DFT results

- Sn3Ge3N8 (C2), +0.5% uniaxial strain along [100]: r2SCAN longest distance from Sn to its first shell of neighbours 2.072 Å, mean transverse strain -0.120 %
- L10 NiFe (P4/mmm): PBE density of states within about 0.2 eV of the Fermi level 0.637 states/eV per atom, mean Fermi velocity 4.658 10⁵ m/s, spin polarisation near the Fermi level -45.74 %, largest spin moment on one atom 2.632 μB [measured: NiFe (alloy, Fm-3m): ordered moment 2.6 μB (for Fe, neutron diffuse scattering)]
- Al2RhMnLa2 (P2_1/m, monoclinic): PBE largest spin moment on one atom 3.040 μB
- Ti3HfO8 (C222, orthorhombic): PBE0 computed band gap 4.54 eV